Computed values

We ran HSE06 hybrid DFT on B2NAs (space group P-4m2, tetragonal) (at 2.5 GPa) and found that its calculated smallest direct gap is 0.892 eV.
We ran r2SCAN+SOC on AgCuCdSiTe4 (space group I-4) (+1% biaxial strain in the (110) plane) and found that its energy relative to the unstrained cell is 1.507 meV/atom and its mean in-plane stress, positive in tension is 0.805 GPa.
We ran DFT-LDA on HBiS2 (space group C2/m, monoclinic) and found that its electron effective mass is 0.15 electron masses.
When HfZrSe2Te2 (space group Cm, monoclinic) is calculated with rVV10 (remark: without LO-TO splitting), the highest zone-center phonon is 214 cm⁻¹.
When MnSbO2I (space group P2_1/m, monoclinic) is calculated with PBEsol+DMFT (remark: not the ground state), the largest lasting moment of a d shell in the paramagnet is 4.836 μB and the largest instantaneous moment of a d shell is 4.852 μB.
When nickel monosilicide (NiSi) (space group Imma, orthorhombic) (on the lattice of NiAl) is calculated with BLYP, the calculated band gap is 0.00 eV. In experiments on unstrained NiSi (Pnma), the band gap is 0 eV (a metal, no gap).
When FeIn (space group P4/mmm, tetragonal) is calculated with PBEsol+SOC, the density of states within about 0.2 eV of the Fermi level is 1.281 states/eV per atom, the largest spin moment on one atom is 2.110 μB and the largest orbital moment on one atom, in size is 0.104 μB.
We ran r2SCAN meta-GGA on BeZnS2 (space group P-4m2, tetragonal) (+3% biaxial strain in the (001) plane) and found that its lattice constant a is 3.718 Å, its lattice constant c is 5.033 Å, its density is 3.306 g/cm³, its mean distance to the nearest neighbour is 2.209 Å, its shortest distance from Zn to its first shell of neighbours is 2.324 Å and its longest distance from Zn to its first shell of neighbours is 2.324 Å.
When MoCu2 (space group Cmcm) (on the lattice of TiCu2) is calculated with r2SCAN meta-GGA, the density of states within about 0.4 eV of the Fermi level is 0.788 states/eV per atom, the Drude plasma energy (mean over directions) is 3.951 eV and the resistivity times mean free path, ρλ (mean over directions) is 10.69 10⁻¹⁶ Ω m².
We ran DFT-LDA on strontium dioxide (SrO2) (space group Immm, orthorhombic) and found that its static dielectric constant is 8.8.
We ran PET-MAD-S 1.6 (machine-learned potential) on Ta2W3Mo2 (space group R-3m, rhombohedral) and found that its formation energy is -0.11 eV per atom.
We ran r2SCAN+rVV10 on hcp elemental rhodium and found that its volume is 13.6 Å³ per atom. When Rh (Fm-3m) is measured, the volume is 13.75 Å³/atom (diffraction).